LuScH4F2 (space group I4/mmm), at the lattice parameters of LuAlH4F2 by HSE12s => theoretical smallest direct gap 3.509 eV
MoAl5 (space group P321) by r2SCAN => volume 15.1 Å³ per atom [experiment: volume 15.45 Å³/atom (diffraction)]
L12 Fe3Ga (space group Pm-3m), +1% uniaxial strain along [110] by r2SCAN => density of states within about 0.2 eV of the Fermi level 0.393 states/eV per atom, mean Fermi velocity 3.634 10⁵ m/s, spin polarisation near the Fermi level -40.44 %, largest spin moment on one atom 2.597 μB, energy relative to the unstrained cell 0.462 meV/atom, uniaxial stress, positive in tension 1.020 GPa [experiment: unstrained Fe3Ga (Fm-3m): ordered moment 2.18 μB (for Fe, 298 K, site D)]
TaCu8 (space group I4/mmm) by r2SCAN => volume 12.4 Å³ per atom
Nb5O2 (space group I4/mmm) by r2SCAN+D3(BJ) => energy of formation -1.12 eV per atom
Ca2AuN (space group Cmcm) by r2SCAN => lattice constant a 3.539 Å, lattice constant b 18.16 Å, lattice constant c 4.924 Å, density 6.113 g/cm³, mean distance to the nearest neighbour 2.521 Å [experiment: a = 3.581, b = 18.064, c = 4.919 Å (diffraction, on the paper's own axes)]
Ga4Al3P3Sb4 (space group R3m) by r2SCAN => energy of formation -0.30 eV per atom
TaW3S5Se3 (space group Cm), +1% biaxial strain in the (100) plane by r2SCAN+D3(BJ) => density of states within about 0.4 eV of the Fermi level 0.232 states/eV per atom, energy relative to the unstrained cell 3.035 meV/atom, mean in-plane stress, positive in tension 2.607 GPa
In6Ag2Ga (space group P-3m1) by HSE06 => density of states within about 0.2 eV of the Fermi level 0.313 states/eV per atom
PoSe2 (space group R-3m), [1-100] axis strained uniaxially by +2% by HSE06 => theoretical smallest direct gap 0.753 eV
Cu2HgSnTe4 (space group C2) by HSE06 => energy relative to the I-42m order 3.872 meV/atom
Li4NI (space group P4/nmm) by optB88-vdW => volume 21.8 Å³ per atom
YLuIn2O6 (space group P-3m1) by HLE16 => mean electronic relative permittivity 3.527, long-wavelength refractive index (mean over directions) 1.878, birefringence (extraordinary less ordinary index) -0.017
WFe2AuN (space group P4/mmm) by PBEsol (remark: not the ground state) => theoretical band gap 0.00 eV
TaW3Mo4Ru4Pt4 (space group Immm), -4.5% biaxial strain in the (001) plane by HSE06 => volume 14.0 Å³ per atom
Bi2GeN2O2 (space group P-3m1) by GW (G₀W₀@r2SCAN) => theoretical band gap 1.82 eV